* Hg2STe in P-4m2, +1% uniaxial strain along [001]: PBEsol0 theoretical bandgap energy 0.6 eV
* orthorhombic Co2Mn2N in Cmmm, No. 65, uniaxially strained by +1.5% along [100], zero transverse strain: PBE theoretical bandgap energy 0.0 eV
* HfZr2GeO8 in Amm2, at 3 GPa: r²SCAN theoretical bandgap energy 3.2 eV
* W2SSe3 in P3m1: LDA theoretical bandgap energy 0.7 eV
* KBa4Sb3O in I4/mcm: HSEsol theoretical bandgap energy 1.6 eV
* cubic Hf3O8Sn in P-43m, No. 215: HSE06@PBE theoretical bandgap energy 5.9 eV
* AlN, +2.25% shear, axes [0001] and [1-100]: GW (G0W0@PBE) theoretical bandgap energy 5.8 eV; vs observed: unstrained AlN (P63mc): band gap 6.28 eV
* enargite AsCu3S4, under biaxial strain of +1.5% in the (001) plane, other dimensions fixed: HSE06 theoretical bandgap energy 0.6 eV; vs observed: unstrained AsCu3S4 (Pmn21): band gap 1.24 eV
* AuAlSTe in R3m: LDA theoretical bandgap energy 0.0 eV
* trigonal GeMgN2 in P3m1, No. 156, (0001) plane strained biaxially by -2.25%: PBEsol theoretical bandgap energy 0.3 eV; vs observed: GeMgN2 (Pna21): band gap 4.28 eV (film, optical transmittance)
* AlB2P3 in Cmcm, at 1.5 GPa: HSE06@PBE theoretical bandgap energy 0.6 eV
* cubic AlNb4Te8 in F-43m, No. 216, (111) plane strained biaxially by +1.5%: rev-vdW-DF2 theoretical bandgap energy 0.0 eV
* rhombohedral BiInO3 in R32, No. 155, +2.25% shear, axes [1-100] and [11-20]: PBE0@PBE theoretical bandgap energy 3.5 eV
* trigonal MoS2Se2W in P3m1, No. 156, under biaxial strain of +2% in the (0001) plane, other dimensions fixed: optB88-vdW (remark: doubtful: the gap is so narrow that the bands may be crossed or inverted) theoretical bandgap energy 0.1 eV; vs observed: MoS2Se2W (alloy, P63/mmc): optical gap 1.74 eV (nanostructure, UV-Vis absorbance)
* monoclinic Al6CuNi4Pt in Pm, No. 6, +0.5% axial strain in the [010] direction: PBE theoretical bandgap energy 0.0 eV
* rhombohedral AuK5Sb2 in R-3m, No. 166: r²SCAN theoretical bandgap energy 1.2 eV